crystal  symmetry  functional  average volume per atom [Å^3/atom]  experiment
cubic ScF$_{3}$ (scandium trifluoride)  No. 227  PBE  21  ScF3 (Pm-3m): volume = 16.15 Å³/atom (300 K, diffraction)